Simulation summary

W, +1% uniaxial strain along [111] by r2SCAN+rVV10 -> N(E) within ~0.2 eV of EF 0.399 states/eV per atom, average Fermi velocity 8.730 10⁵ m/s, direction-averaged ωp 7.672 eV, unscreened plasma energy in the basal plane 7.689 eV, Drude plasma energy ħω_p along the c axis 7.640 eV, product of resistivity and electron mean free path, averaged over directions 8.662 10⁻¹⁶ Ω m² [measured: W (Im-3m): product of resistivity and mean free path = 10.1 10⁻¹⁶ Ω m² (film, by Fuchs' model, Fuchs-Sondheimer fit of resistivity against thickness); unstrained W (Im-3m): plasma energy = 7 eV (infrared surface-wave interferometry), plasma energy = 6.2 eV (295 K, Drude fit), plasma energy = 6.41 eV (Drude fit by eye to infrared optical constants)]